Simulation summary

scheelite-type BaMoO4 (I41/a) by PBEsol -> mean atomic volume 16 Å³/atom [measured: volume 16.67 Å³/atom (298 K, diffraction)]